{"compound": "Cs3SbTe3", "space_group": "R3m", "method": "DFT-HSE06", "computed Eg [eV]": 2.02}
{"compound": "MnRuBi₄", "space_group": "P2/m, No. 10", "method": "DFT-HSE06", "remark": "not the ground state", "computed Eg [eV]": 0.00}
{"compound": "Tl2Ga2Se3Te", "space_group": "R3m", "system": "+1.6% biaxial strain in the (0001) plane", "method": "PBE0+SOC", "computed Eg [eV]": 0.73}
{"compound": "orthorhombic VIr", "system": "-1.5% axial strain along [100] at fixed cross-section", "method": "DFT-HSE06", "computed Eg [eV]": 0.00}
{"compound": "TaW₂S₂Se₄", "space_group": "P3m1, No. 156", "method": "HISS+SOC", "computed Eg [eV]": 0.00}
{"compound": "calcite CaCO3", "space_group": "R-3c", "system": "+0.75% biaxial strain in the (10-10) plane", "method": "DFT-PBEsol", "computed Eg [eV]": 4.97}
{"compound": "ordered Ga₀.₅Al₀.₅N", "space_group": "P4̄m2, No. 115", "system": "+1.6% biaxial strain parallel to (001)", "method": "DFT-HSE06", "computed Eg [eV]": 3.98}
{"compound": "BaC₂", "space_group": "C2/m, No. 12", "system": "at the lattice parameters of CaC₂", "method": "vdW-DF3-opt1", "remark": "doubtful: a control may not isolate what it is meant to, or may not be quite as described", "computed Eg [eV]": 0.84}
{"compound": "TaSe₂", "space_group": "P6₃/mmc, No. 194", "method": "SCAN+rVV10", "computed Eg [eV]": 0.00, "measured": "band gap = 0 eV (2H, a metal, no gap)"}
{"compound": "Cu₂NiSiO₄", "space_group": "P2/m, No. 10", "system": "-1.6% uniaxial deformation along [001]", "method": "GW (G0W0@HSE06)", "computed Eg [eV]": 3.42}
{"compound": "ordered Sr₀.₅Ca₀.₅Sc₂O₄", "space_group": "F4̄3m, No. 216", "system": "+0.75% biaxial strain parallel to (110)", "method": "revTPSS", "computed Eg [eV]": 3.79}
{"compound": "ordered ZrCuAgIn₀.₅Al₀.₅", "space_group": "P4̄m2, No. 115", "system": "at the lattice parameters of Zr₂Pd₂Ag₂InAl", "method": "r2SCAN+SOC", "computed Eg [eV]": 0.00}
{"compound": "GaAl₄NAs₄", "space_group": "Imm2, No. 44", "system": "6 GPa", "method": "DFT-HSE06", "computed Eg [eV]": 0.55}
{"compound": "ZnInAlSeTe₃", "space_group": "P1, No. 1", "method": "DFT-HSE06", "computed Eg [eV]": 2.10}
{"compound": "SiC", "space_group": "Ama2, No. 40", "method": "GFN1-xTB (tight binding)", "remark": "doubtful: it relaxed to a cell whose proportions differ from the given one's by over 8%", "computed Eg [eV]": 0.00, "measured": "SiC (phase not stated): band gap = 2.99 eV (indirect)"}
{"compound": "ordered In₀.₂₅Al₀.₇₅P₀.₅As₀.₅", "space_group": "Amm2, No. 38", "method": "DFT-HSE06", "computed Eg [eV]": 1.65}
{"compound": "Mo₃HfS₇Te", "space_group": "P3m1, No. 156", "method": "HSE06+D3(BJ)", "computed Eg [eV]": 0.00}
{"compound": "ordered Mg₀.₂₅Cd₀.₇₅S₀.₅Te₀.₅", "space_group": "Pm, No. 6", "system": "at the lattice parameters of MgZn₃S₂Te₂", "method": "vdW-DF3-opt1", "computed Eg [eV]": 0.83}
{"compound": "Ti₃W", "space_group": "Amm2, No. 38", "method": "DFT-PBEsol", "computed Eg [eV]": 0.00}
{"compound": "BaSnZnSb₂", "space_group": "Cmc2₁, No. 36", "method": "DFT-HSE06", "computed Eg [eV]": 0.00}
{"compound": "Ca₂LaNbO₆", "space_group": "I4/m, No. 87", "method": "DFT-HSE06", "computed Eg [eV]": 4.55}
{"compound": "InP", "system": "[110]–[001] shear strain: +1.2%", "method": "DFT-HSE06", "computed Eg [eV]": 1.35, "measured": "unstrained InP (sphalerite, F-43m): band gap = 1.35 eV (at Γ)"}
{"compound": "stannite-type Cu₂ZnGeSe₄", "method": "HSE03", "computed Eg [eV]": 0.69, "measured": "Cu2ZnGeSe4 (tetragonal): band gap = 1.63 eV"}
{"compound": "BaBi₂S₂O₄", "space_group": "C2, No. 5", "method": "TASK", "computed Eg [eV]": 1.78}
{"compound": "ordered TiW₀.₅Mo₀.₅SSe₃", "space_group": "Pmm2, No. 25", "system": "+2% equibiaxial strain in (010), other strain components zero", "method": "HSE06+D3(BJ)", "computed Eg [eV]": 0.00}
{"compound": "MgMoN₂", "space_group": "P6₃/mmc, No. 194", "system": "+2% biaxial strain parallel to (0001)", "method": "optB88-vdW", "computed Eg [eV]": 0.42}
{"compound": "CdTe", "system": "+1% biaxial strain parallel to (110)", "method": "DD-RSH-CAM", "computed Eg [eV]": 1.62, "measured": "unstrained CdTe (cubic, F-43m): band gap = 1.44 eV (direct)"}
{"compound": "TiSe₂", "space_group": "P6₃mc, No. 186", "system": "+1.6% equibiaxial strain in (0001), other strain components zero", "method": "rVV10", "computed Eg [eV]": 0.00, "measured": "unstrained TiSe2 (1T, normal state (1x1x1), P-3m1): band gap = 0.08 eV (300 K, ARPES)"}
{"compound": "ordered CaSi₀.₅Ge₀.₅O₃", "space_group": "Fm3̄m, No. 225", "method": "DFT-r2SCAN", "computed Eg [eV]": 3.00}
{"compound": "ordered Rb₀.₅K₀.₅LiSe", "space_group": "P4mm, No. 99", "method": "WC", "computed Eg [eV]": 2.42}
{"compound": "ZrIr₂", "space_group": "Cmmm, No. 65", "system": "at the lattice parameters of TiIr₂", "method": "HISS", "computed Eg [eV]": 0.00, "measured": "unstrained ZrIr2 (Fd-3m): band gap = 0 eV (a metal, no gap)"}
{"compound": "Ca2Pd2Cu", "space_group": "Immm", "method": "SCAN+rVV10", "computed Eg [eV]": 0.00}